Calculated properties

When WBa₂LiO₆ [Fm3̄m] is calculated with r²SCAN, the calculated bandgap is 0.00 eV.

We ran r²SCAN on Al₃FeAc₄O₁₂ [Im3̄m] and found that its calculated bandgap is 2.03 eV.

When Rb3PbLa4Ta5O21 [P21/m] is calculated with HSE06, the calculated bandgap is 4.98 eV.

When Zr5Si4 [P63/mcm] is calculated with r²SCAN, the calculated bandgap is 0.00 eV.

We ran HSE06 on Ta₇AuSr₁₂O₃₂ [P1] and found that its calculated bandgap is 3.52 eV.

We ran vdW-DF3-opt2 on Sn3Ta2S4 [R-3m] and found that its calculated bandgap is 0.00 eV.

When Ta₃RuY₁₂O₂₈ [P2] is calculated with HSE06, the calculated bandgap is 2.79 eV.

When cubic CrN is calculated with HSE06, the calculated bandgap is 1.47 eV.

When Ga₄Re₂₄Ti [I4̄3m] is calculated with r²SCAN, the calculated bandgap is 0.00 eV.

When CdMgCa₃O₅ [P3m1] is calculated with HSE06, the calculated bandgap is 2.82 eV.

When SnMg₃₁Te₂₄S₈ [Cm] is calculated with HSEsol, the calculated bandgap is 2.28 eV.

When ordered Na₀.₅Li₀.₅BiSe₂ [R3m] is calculated with G0W0 with spin-orbit coupling, the calculated bandgap is 0.68 eV.

We ran HSE06 on Nb₇RuHfCuO₂₁ [P1] and found that its calculated bandgap is 2.05 eV.

When LaYCu6Ga4Rh4O24 [P23] is calculated with r²SCAN, the calculated bandgap is 0.23 eV.

When PbHfO3 [R-3] is calculated with r²SCAN, the calculated bandgap is 3.37 eV. Experimentally, PbHfO3 (perovskite, Pbam) has a band gap of 3.4 eV (optical measurement).

We ran GGA-PBEsol on Sn₃Ti [P4₂/mnm] and found that its calculated bandgap is 0.00 eV.

When V₂O₅ [I4/m] is calculated with HSE06, the calculated bandgap is 3.64 eV. In the lab, V2O5 (orthorhombic layered (Pmmn)) shows an optical gap of 2.3 eV (single crystal, 300 K, transmission EELS).

When Li₂BaO₄ [C2/c] is calculated with HSE06, the calculated bandgap is 4.77 eV.

When V₄Mg₂O₉ [C2/c] is calculated with r²SCAN, the calculated bandgap is 0.00 eV.

When BiCsTe₂ [C2/c] is calculated with HSE06, the calculated bandgap is 1.69 eV.

When UAgTlS₃ [Cmcm] is calculated with r²SCAN+rVV10, the calculated bandgap is 0.38 eV.

We ran DD-r²SCANH with spin-orbit coupling on ordered CuGa₀.₅Al₀.₅O₂ [R3̄m] and found that its calculated bandgap is 3.32 eV. When CuGa0.5Al0.5O2 (alloy, R-3m) is measured, the band gap is 2.84 eV (optical absorption).

We ran evGW0 on Pb7SnTe8 [P-1] and found that its calculated bandgap is 0.97 eV.

We ran r²SCAN+rVV10 on Pb₂AlHf₄N₂ [P6̄m2] (nonmagnetic calculation) and found that its calculated bandgap is 0.00 eV.

We ran r²SCAN+rVV10 on Sr₃C₁₄O₃ [P2₁] and found that its calculated bandgap is 0.00 eV.

When Zn2BeO3 [Imm2] is calculated with HSE06, the calculated bandgap is 3.56 eV.

We ran PBE0 on CuSr₆Ba₂₃O₃₀ [P1] and found that its calculated bandgap is 3.30 eV.

When InPdNiAc₂ [Amm2] is calculated with r²SCAN, the calculated bandgap is 0.00 eV.

When MgYSiO₄F [C2/c] is calculated with HSE06, the calculated bandgap is 7.12 eV.

When Ir₂SrO₆ [P3̄1m] is calculated with HSE06, the calculated bandgap is 1.52 eV.

When ordered Mg₀.₅Zn₀.₅O [Fd3̄m] is calculated with G0W0 with spin-orbit coupling, the calculated bandgap is 5.38 eV. When Mg0.5Zn0.5O (alloy, P63mc) is measured, the band gap is 4.5 eV (film).

When W3Te3Se2S [Pnnm] is calculated with HSE06, the calculated bandgap is 1.29 eV.